With DFT (LDA), we obtain for LiSbTe2 (space group R-3m) (remark: without LO-TO splitting) a highest Γ-point phonon frequency of 227 cm-1.

Calculations on quadruple perovskite Ru$_4$Cu$_3$SrO$_{12}$ with vdW-DF-C09 (remark: doubtful) yield an E$_f$ of -1.36 eV atom⁻¹.

Calculations on an ultrathin sheet of MnCdCl$_4$ (uniaxial ΔL/L$_0$ = +2% along the in-plane direction orthogonal to a shortest lattice vector) with hybrid DFT (HSE06) yield a highest spin moment of any atom of 4.572 μ_B.

With GFN1-xTB (tight binding), we obtain for monoclinic SnGeSi$_4$N$_8$ (space group Pm) a volume per atom of 11.9 Å³ per atom.

With PET-OMat-S (machine-learned potential), we obtain for hexagonal AlMgY (space group P-62m) an E$_f$ of -0.19 eV atom⁻¹.

With GW (G₀W₀@PBE), we obtain for Si3GeSn2 (space group I-4m2) (at 1 GPa) a theoretical minimum direct band gap of 0.775 eV.

With PET-OMat-S (machine-learned potential), we obtain for CdPbTe2 (space group R3m) a volume per atom of 42.1 Å³ per atom.

With DFT (PBEsol), we obtain for trigonal TiNbTa$_2$N$_4$ (space group P3m1) a volume per atom of 10.2 Å³ per atom.

Calculations on trigonal ScLaO$_3$ (space group P3m1) with DFT (PBE) yield an average electron effective mass of 1.04 m₀.

With DFT (PBEsol), we obtain for cubic BiCoAg$_2$ (space group Fm-3m) (with the lattice vectors of Ag$_2$CoSn) a net spin moment of 0.33 μB/atom.

With DFT (PBE), we obtain for hexagonal Ga$_2$MgSiO$_6$ (space group P-6m2) (under 4.5 GPa) a dilatation ΔV/V of -3.372 %.

Calculations on 4H-Ge ([1-100], [11-20] shear strain component = +3.6%) with DFT (PBE) yield a ⟨d$_{NN}$⟩ of 2.482 Å, a shortest Ge nearest-neighbour distance of 2.482 Å and a first-shell Ge bond distance (max.) of 2.516 Å.

With MACE-MPA-0 (machine-learned potential), we obtain for tetragonal MnSe (space group I-4m2) (+1% (110) biaxial strain) a maximum phonon frequency at Γ (simulation cell) of 179.4 cm-1.

With HSE06@PBE, we obtain for rorisite (CaFCl) (under 2.5 GPa) a theoretical minimum direct band gap of 7.248 eV.

With DFT (LDA), we obtain for tetragonal AlIn$_5$P$_6$ (space group P-4m2) (under 6 GPa) a reciprocal of the direction-averaged inverse hole effective mass of 0.181 m₀.

With DFT (PBEsol), we obtain for tetragonal MgCaTe$_2$Se$_8$ (space group I-4) a D(E) averaged from about 0.4 eV below to about 0.4 eV above E$_F$ of 0.472 states/eV per atom.

When RbO4I (I41/a) is measured, the highest zone-centre phonon is 853.3 cm⁻¹ (powder, 293 K, Raman). With MACE-MPA-0 (machine-learned potential), we obtain for cubic RbO$_4$I (space group F-43m) (remark: without LO-TO splitting) a highest Γ-point phonon frequency of 807 cm-1.

Calculations on trigonal SiO$_2$ (space group P3$_1$21) (+3.6% (0001) biaxial strain) with DFT (LDA) yield a strain-induced change in total energy of 6.302 meV atom⁻¹ and an average of the two in-plane principal stresses (tension taken as positive) of 2.484 GPa.

In the lab, SiC (3C, F-43m) at ambient pressure shows a smallest direct gap of 6.0 eV (298 K). With DFT (LDA), we obtain for 4H-SiC (under 15 GPa) a theoretical minimum direct band gap of 3.328 eV.

With DFT (LDA), we obtain for monoclinic Sn$_2$Cu$_5$Ag (space group Pm) (+1% (001) biaxial strain) a D(E) averaged from about 0.2 eV below to about 0.2 eV above E$_F$ of 0.269 states/eV per atom, a strain-induced change in total energy of 1.141 meV atom⁻¹ and an average of the two in-plane principal stresses (tension taken as positive) of 1.327 GPa.

With DFT (PBEsol), we obtain for orthorhombic Ta$_2$SrNaO$_6$ (space group Cmmm) (+2% (001) biaxial strain) a D(E) averaged from about 0.2 eV below to about 0.2 eV above E$_F$ of 0.168 states/eV per atom.

When CuTi (amorphous) is measured, the density is 6.25 g/cm³. With DFT (LDA), we obtain for hexagonal CuTi (space group P-6m2) a lattice constant a of 2.606 Å, a unit-cell parameter c of 4.481 Å, a theoretical density of 7.018 g/cm3 and a ⟨d$_{NN}$⟩ of 2.606 Å.

With optB86b-vdW, we obtain for trigonal Ni$_3$PdSi$_2$ (space group P-3m1) a D(E) averaged from about 0.2 eV below to about 0.2 eV above E$_F$ of 0.551 states/eV per atom.

With r2SCAN+rVV10, we obtain for trigonal ZnCaO$_2$ (space group P3m1) a lowest optical phonon frequency at Γ (imaginary shown as negative) of 106.3 cm-1.

Calculations on L12 PtNi$_3$ with DFT (PBE) yield a volume per atom of 12.2 Å³ per atom.

With PET-MAD-S 1.6 (machine-learned potential), we obtain for TiSi (space group Fm-3m) a bulk elastic modulus of 121 GPa.

With optB88-vdW, we obtain for trigonal ordered WSe$_{0.25}$Te$_{1.75}$ (space group P3m1) (remark: doubtful: it includes the strain energy of another functional's geometry) an E$_f$ of 0.00 eV atom⁻¹.

In experiments on InCuS2 (I-42d), the volume is 21.22 Å³/atom (diffraction). Calculations on CuAu-type InCuS$_2$ with PET-OMAD-S (machine-learned potential) yield a volume per atom of 20.8 Å³ per atom.

Calculations on tetragonal ScYN$_2$ (space group P4/mmm) (+1.6% strain along [110], no Poisson relaxation) with DFT (PBE) (remark: doubtful: the gap is so narrow that the bands may be crossed or inverted) yield a theoretical VBM–CBM gap of 0.07 eV.

Calculations on tetragonal perovskite TiPbO$_3$ (+2.4% (100) biaxial strain) with GW (G₀W₀@LDA) yield a theoretical VBM–CBM gap of 3.60 eV.

With DFT (PBEsol), we obtain for monoclinic Ta$_2$LuScO$_8$ (space group P2) (+3% strain applied along the [001] axis) a reciprocal of the direction-averaged inverse hole effective mass of 2.529 m₀.

In experiments on NbP (I41md), the C11 is 350 GPa (tetragonal non-centrosymmetric, single crystal, 77 K, ultrasound pulse-echo) and the C33 is 280 GPa (tetragonal, 1.8 K, ultrasound pulse-echo with density). Calculations on tetragonal NbP (space group I4$_1$md) with DFT (PBE) yield a G$_{Hill}$ of 106.7 GPa, a Young's modulus (Voigt–Reuss–Hill average) of 269.6 GPa, an elastic stiffness coefficient c$_{11}$ of 332.6 GPa, an elastic stiffness coefficient c$_{12}$ of 142.5 GPa, an elastic stiffness coefficient c$_{13}$ of 129.2 GPa and an elastic stiffness coefficient c$_{33}$ of 257.5 GPa.